First-principles data

crystal	symmetry	system	method	remark	mean atomic volume [A^3/atom]	experimental value
GeRu2Sb	Pmc21, no. 26	-	PET-OMAD-S (machine-learned potential)	-	16.3	-
PRuY2	Amm2, no. 38	-	PET-OMAD-S (machine-learned potential)	-	20.2	-
Br3Cl2In2Tl3	Cm, no. 8	(001) in-plane biaxial strain of +1.2%	DFT-r2SCAN	-	35.5	-
BaCdPt4	F-43m, no. 216	(001) in-plane biaxial strain of -2%	r2SCAN-L	-	19.7	-
TiSe2	Pnma	-	DFT-PBEsol	-	17.7	TiSe2 (P-3m1): volume = 21.80 Å³/atom (diffraction)
GaIrRhZn	F-43m, no. 216	-	AM05	-	13.3	-
Ba2Cu3O5	Cmmm	-	vdW-DF-cx	-	15.0	-
FeSiY	P4/nmm, no. 129	-	vdW-DF-cx	-	17.2	-
calcium orthosilicate	Pbam, no. 55	-	SevenNet-0 (machine-learned potential)	-	11.3	Ca2SiO4 (P21/c): volume = 12.32 Å³/atom (diffraction)
AgF3	R-3c	-	DFT (LDA)	doubtful: it relaxed to a cell whose proportions differ from the given one's by over 8%	12.3	-
TeTi5	C2/m, no. 12	-	DFT-HSE06	-	17.5	-
Pd3Cu	Pmm2	-	PET-OMAD-S (machine-learned potential)	-	13.9	-